1. trigonal AgCu2Ir (P-3m1, no. 164), non-spin-polarized: r²SCAN calculated Eg 0.00 eV
2. Nb4Si3 (C2/c): r²SCAN cell volume per atom 15.9 Å^3/atom
3. triclinic W2Te3 (P-1, no. 2): r2SCAN+rVV10 heat of formation -0.05 eV per atom
4. rhombohedral Hf2NiGeTe5 (R3m, no. 160): r2SCAN+rVV10 heat of formation -0.65 eV per atom
5. orthorhombic iridium(III) oxide (Ir2O3) (Pmn2_1, no. 31): r²SCAN magnetic moment 0.00 μ_B/atom
6. tetragonal AlLi2NF2 (P4/nmm, no. 129): r²SCAN calculated minimum vertical gap between the valence and conduction bands 5.88 eV
7. Sc2GaN3 (Pnma): r²SCAN magnetic moment 0.00 μ_B/atom
8. orthorhombic KAgNO3F (P2_12_12_1, no. 19): r²SCAN heat of formation -1.06 eV per atom
9. monoclinic Al4W2Si (C2/m, no. 12): r²SCAN modulus of elasticity in shear 125 GPa, Young's modulus 301 GPa
10. Mg3NiTi5N9 (C2/m): r²SCAN (remark: the magnetic order is undecided) largest atom-resolved magnetic moment 1.16 μB, saturation magnetization 0.10 T, Fermi-level spin polarization magnitude 36 %
11. monoclinic K2CdO3 (Cc, no. 9), (110) facet: r2SCAN+rVV10 (remark: may be polar) specific surface energy 0.57 J m⁻²
12. tetragonal Li8SiSe6 (I-4, no. 82): HSEsol magnetic moment 0.00 μ_B/atom
13. trigonal vanadium ditelluride (VTe2) (P-3m1, no. 164), (0001) facet: r2SCAN+rVV10 work function Φ 5.21 eV; vs observed: VTe2 (P-3m1): work function 4.7 eV (film, 1 layer, (001) face, 300 K, synchrotron photoemission)
14. trigonal SnRhFe2Ti2 (P-3m1, no. 164): r²SCAN (remark: the magnetic order is undecided) magnetic moment 0.00 μ_B/atom
15. triclinic V4Ti6Sr9KN20 (P1, no. 1): r²SCAN magnetic moment 0.03 μ_B/atom
16. SnGeC (P-1): r²SCAN density 5.06 g cm⁻³, energy relative to competing phases 48 meV/atom, cohesion energy 4.87 eV per atom, electronic DOS g(EF) 0.02 per eV per atom
17. NiAs-type NiBi (P63/mmc): r2SCAN+rVV10 cell volume per atom 18.9 Å^3/atom
18. monoclinic Ni2O5As (C2/c, no. 15): a test of r2SCAN+U's magnetic order (no splitting calculated) (remark: not an altermagnet) average altermagnetic splitting ⟨ΔE⟩ from HSE06 0.000 eV
19. cubic cadmium pyrotantalate (Cd2Ta2O7) (Fd-3m, no. 227), (110) facet: r²SCAN specific surface energy 1.56 J m⁻²
20. hexagonal AuCoO2 (P6_3/mmc, no. 194), (10-10) facet, non-spin-polarized: r²SCAN work function Φ 4.89 eV
21. monoclinic AuCa4Sb3 (Cc, no. 9): r2SCAN+rVV10 cell volume per atom 28.5 Å^3/atom
22. orthorhombic Cu2Se3 (Fdd2, no. 43): r²SCAN magnetic moment 0.00 μ_B/atom
23. tetragonal Pt71Pd8Mg (P4/m, no. 83): r²SCAN largest atom-resolved magnetic moment 0.33 μB, saturation magnetization 0.16 T, Fermi-level spin polarization magnitude 11 %
24. Ba6AuScHf2Ti2O18 (P3m1): r²SCAN magnetic moment 0.00 μ_B/atom
25. triclinic Nb2AlScTe6 (P-1, no. 2): r2SCAN+rVV10 cell volume per atom 28.6 Å^3/atom
26. orthorhombic In2NiCaO5 (Pnma, no. 62): r2SCAN+U calculated Eg 2.08 eV
27. alpha-manganese arsenide (P6_3/mmc, no. 194): r²SCAN largest atom-resolved magnetic moment 3.73 μB, saturation magnetization 1.23 T, Fermi-level spin polarization magnitude 8 %, lowest energy among non-FM spin configurations, referenced to FM 74 meV per magnetic atom; vs observed: ordered moment 3.5 μB (NiAs type, powder, for Mn, 130 K, magnetic form factor extrapolated to zero scattering vector, neutron diffraction), saturation magnetisation 0.842 T (hexagonal)
28. Li2Pd(OH)6 (P-3): HSE calculated minimum vertical gap between the valence and conduction bands 3.92 eV, calculated electronic band gap Eg with SOC included 3.87 eV
29. Sr3RuO5 (Immm): r²SCAN magnetic moment 0.00 μ_B/atom
30. Co4Pd12S7 (I-43m), (100) surface: r²SCAN specific surface energy 1.24 J m⁻²
31. monoclinic SrRu2SiBi2 (P2_1/m, no. 11): r²SCAN (remark: the magnetic order is undecided) magnetic moment 0.00 μ_B/atom
32. tetragonal TlCsO2 (I-42d, no. 122): derived from AFQMC on cohesion (with the RPA's size correction) correlation energy contribution to cohesion 2.00 eV per atom